First-principles data

## cubic Mn2Ta2O7 (Fd-3m, no. 227), spin-paired calculation
PBE results
a: 9.667 Å
crystallographic density D_x: 8.585 g/cm3
average nearest-neighbour interatomic distance: 2.056 Å

## hexagonal TiO2 (P6_422, no. 181)
PBEsol results
atomic volume: 19.7 Å^3/atom
experiment: TiO2 (P42/mnm): volume = 10.41 Å³/atom (diffraction)

## InGaAlN3 (P3m1)
PBEsol results
atomic volume: 12.4 Å^3/atom

## tetragonal Sr2ZrRuO6 (P4/mmm, no. 123)
MACE-MPA-0 (machine-learned potential) results
softest optical mode frequency at q = 0 (negative if unstable): -79.22 1/cm

## orthorhombic SrCaAsCl (Pmmm, no. 47)
PET-OMat-S (machine-learned potential) results
atomic volume: 29.0 Å^3/atom

## B3 AlP, -4.5% [110] uniaxial strain, lateral dimensions fixed
GFN1-xTB (tight binding) results
remark: without LO-TO splitting
ω_max(Γ): 408 1/cm
experiment: unstrained AlP (zincblende, F-43m): zone-centre TO phonon = 439.4 cm⁻¹ (single crystal)

## CrNbSe4, two-dimensional crystal, isotropic in-plane strain of -1.2%
PW91 results
remark: doubtful: the cell's symmetry or starting geometry may have kept it from a lower structure
mean density of states in a window of roughly ±0.2 eV centred on E_F: 0.399 states/eV per atom
spin polarization near the Fermi level: 9.56 %
max. atomic spin moment m_s: 2.421 μ_B
energy relative to the unstrained structure: 2.674 meV atom⁻¹
average in-plane stress σ_2D (+ tensile, − compressive): -0.335 N/m

## CaMgGe (F-43m), -3% biaxial strain in the (111) plane
HSE06@PBE results
calculated lowest direct bandgap: 1.619 eV

## monoclinic Na4VCr3O8 (C2/m, no. 12)
PBE+U results
a: 10.49 Å
unit-cell edge length b: 6.120 Å
unit-cell parameter c: 6.423 Å
angle between the a and c axes of the conventional cell: 122.9 degrees

## rhombohedral Al2PAs (R3m, no. 160), (0001) plane strained biaxially by +2%, remaining dimensions unchanged
GFN1-xTB (tight binding) results
energy relative to the unstrained structure: 8.438 meV atom⁻¹
average of the two in-plane principal stresses (tension taken as positive): 2.983 GPa

## NaTl (Fd-3m)
PBE results
atomic volume: 28.4 Å^3/atom
experiment: volume = 25.97 Å³/atom (diffraction)

## B2NSb (P3m1)
LDA results
mean density of states in a window of roughly ±0.2 eV centred on E_F: 0.228 states/eV per atom
average Fermi velocity: 4.192 10⁵ m/s

## Hf3S4Se2, two-dimensional crystal, isotropic in-plane strain of +0.75%
PBEsol results
remark: doubtful
CBM effective mass: 0.41 m0

## monoclinic Sc5YN6 (C2/m, no. 12), uniaxial strain ∥ [100]: +2%
PET-OMat-S (machine-learned potential) results
energy relative to the unstrained structure: 4.441 meV atom⁻¹
uniaxial tensile stress (negative in compression): 5.706 GPa

## α-Zn3P2, uniaxial strain ∥ [100]: +1.6%
HSE06@PBE results
calculated band gap: 0.93 eV
experiment: unstrained Zn3P2 (P42/nmc): band gap = 1.5 eV

## cubic Ba2HfZrO6 (Fm-3m, no. 225), 3 GPa
r²SCAN results
a: 8.322 Å
crystallographic density D_x: 7.379 g/cm3
average nearest-neighbour interatomic distance: 2.246 Å
average of the 12 shortest interatomic distances from the Ba site: 2.942 Å

## trigonal Ga3P2Sb (P3m1, no. 156), -3% (0001) biaxial strain
rSCAN results
calculated band gap: 0.15 eV
experiment: Ga3P2Sb (alloy, F-43m): band gap = 1.7 eV (film, spectroscopic ellipsometry)

## orthorhombic LiCaAlP2 (Pmmm, no. 47)
PET-MAD-S 1.6 (machine-learned potential) results
atomic volume: 23.7 Å^3/atom

## Ru2PtAg (P3m1)
r²SCAN results
atomic volume: 14.9 Å^3/atom

## orthorhombic Fe3C (Pnma, no. 62), -0.75% (100) biaxial strain
PBEsol results
magnetic moment per atom: 1.29 Bohr magnetons per atom
experiment: unstrained Fe3C (cementite, Pnma): saturation moment per atom = 1.2 μB (291 K, average per Fe atom at 18 C)

## tetragonal WMoCuAl5 (P4/mmm, no. 123), -1.6% (001) biaxial strain
LDA results
energy relative to the unstrained structure: 9.516 meV atom⁻¹
average of the two in-plane principal stresses (tension taken as positive): -7.005 GPa

## monoclinic FeCo2NiB2 (Cm, no. 8)
PET-OMat-S (machine-learned potential) results
remark: without LO-TO splitting
ω_max(Γ): 518 1/cm

## orthorhombic GeSi3 (Pmn2_1, no. 31)
GFN1-xTB (tight binding) results
softest optical mode frequency at q = 0 (negative if unstable): 82.30 1/cm

## RhCo (P-3m1), -1% uniaxial strain along [11-20]
PBE results
mean density of states in a window of roughly ±0.4 eV centred on E_F: 1.235 states/eV per atom
max. atomic spin moment m_s: 1.814 μ_B
energy relative to the unstrained structure: 1.331 meV atom⁻¹
uniaxial tensile stress (negative in compression): -3.313 GPa

## monoclinic Ge3Si3N8 (Pm, no. 6), 2 GPa
PBEsol results
CBM effective mass: 0.38 m0

## LiNa7O4 (C2/m)
PBEsol results
enthalpy of formation: -1.21 eV per atom

## rhombohedral NbBGe2 (R3m, no. 160), lattice parameters set to VBGe2 values
PBEsol results
average nearest-neighbour interatomic distance: 2.307 Å
average of the 3 shortest interatomic distances from the Nb site: 2.233 Å

## tetragonal InLiS (P4/mmm, no. 123)
MACE-MPA-0 (machine-learned potential) results
atomic volume: 22.6 Å^3/atom

## zinc-blende GaAs (F-43m, no. 216), (110) plane strained biaxially by +1.5%, remaining dimensions unchanged
MACE-MPA-0 (machine-learned potential) results
energy relative to the unstrained structure: 4.860 meV atom⁻¹
average of the two in-plane principal stresses (tension taken as positive): 2.099 GPa

## orthorhombic W3MoS8 (Imm2, no. 44), uniaxial strain ∥ [100]: +2%
PBE+D3(BJ) results
a: 3.216 Å
unit-cell edge length b: 24.16 Å
unit-cell parameter c: 5.437 Å
crystallographic density D_x: 7.107 g/cm3
average nearest-neighbour interatomic distance: 2.400 Å
smallest first-neighbour distance of tungsten: 2.394 Å

## trigonal Mo2S3Se (P3m1, no. 156), uniaxial strain ∥ [1-100]: -1.5%
HSEsol results
calculated band gap: 1.21 eV
experiment: Mo2S3Se (alloy, P63/mmc): optical gap = 1.79 eV (1 layer, photoluminescence)

## InGa2BN4 (P3m1)
LDA results
atomic volume: 10.7 Å^3/atom